Simulation summary

## intermetallic AcPd (No. 221)
r2SCAN meta-GGA results
volume: 27.4 Å³ per atom

## intermetallic LaPtAl<sub>3</sub> (No. 107)
r2SCAN meta-GGA results
volume: 20.4 Å³ per atom

## strontium mercury titanium oxide (SrHgTi<sub>2</sub>O<sub>6</sub>) (No. 105)
r2SCANh results
volume: 11.6 Å³ per atom

## calcium chloride (CaCl<sub>2</sub>) (No. 225)
PBE0 results
volume: 25.2 Å³ per atom
measured: CaCl2 (Pnnm): volume = 28.09 Å³/atom (diffraction)

## Hf<sub>4</sub>O<sub>5</sub>N<sub>2</sub> (No. 108)
r2SCAN meta-GGA results
volume: 11.7 Å³ per atom

## intermetallic LiAl<sub>4</sub> (No. 87)
r2SCAN meta-GGA results
volume: 16.1 Å³ per atom

## lithium manganese germanide (Li<sub>3</sub>Mn<sub>3</sub>Ge<sub>2</sub>) (No. 115)
r2SCAN meta-GGA results
volume: 14.3 Å³ per atom

## Zn<sub>10</sub>Si<sub>9</sub>As<sub>12</sub>P<sub>4</sub>Te<sub>4</sub> (No. 82)
r2SCANh results
volume: 22.2 Å³ per atom

## gallium aluminum oxide (GaAlO<sub>3</sub>) (No. 194)
HSE06 hybrid DFT results
volume: 9.5 Å³ per atom

## bismuth palladium selenide (Bi<sub>2</sub>Pd<sub>3</sub>Se<sub>6</sub>) (No. 217)
HSE06 hybrid DFT results
volume: 39.2 Å³ per atom

## copper aluminum tin sulfide (Cu<sub>13</sub>Al<sub>2</sub>SnS<sub>16</sub>) (No. 121)
OFR2 results
volume: 17.8 Å³ per atom

## thorium titanium oxide (ThTiO<sub>4</sub>) (No. 141)
r2SCAN+U results
volume: 14.9 Å³ per atom

## zinc platinum oxide (Zn<sub>2</sub>PtO<sub>4</sub>) (No. 91)
r2SCAN meta-GGA results
volume: 11.1 Å³ per atom

## MgSbSe<sub>2</sub>I (No. 11)
HSE06+D3 results
volume: 28.1 Å³ per atom

## magnesium hafnium nitride (MgHf<sub>6</sub>N<sub>8</sub>) (No. 225)
r2SCAN meta-GGA results
volume: 11.8 Å³ per atom

## titanium vanadium oxide (TiVO<sub>4</sub>) (No. 65)
r2SCAN meta-GGA results
volume: 10.1 Å³ per atom

## SrLu<sub>3</sub>AlSiO<sub>9</sub> (No. 14)
r2SCAN meta-GGA results
volume: 13.4 Å³ per atom

## sodium copper oxide (NaCu<sub>3</sub>O<sub>4</sub>) (No. 223)
r2SCAN meta-GGA results
volume: 9.9 Å³ per atom

## KGeO(PO4) (Pna21)
r2SCAN meta-GGA results
volume: 12.5 Å³ per atom
measured: volume = 12.42 Å³/atom (diffraction)

## magnesium palladium antimonide (Mg<sub>5</sub>Pd<sub>5</sub>Sb) (No. 156)
r2SCAN+rVV10 results
volume: 16.9 Å³ per atom

## Ba<sub>4</sub>Bi<sub>3</sub>SiO<sub>12</sub> (No. 148)
r2SCAN meta-GGA results
volume: 14.9 Å³ per atom

## bismuth zirconium oxide (Bi<sub>2</sub>Zr<sub>2</sub>O<sub>7</sub>) (No. 19)
r2SCAN meta-GGA results
volume: 15.0 Å³ per atom

## MgAl2GeN4 (Pmn21)
r2SCAN meta-GGA results
volume: 11.0 Å³ per atom

## Mg3Zr9C2N10 (Cmmm)
r2SCAN meta-GGA results
volume: 11.9 Å³ per atom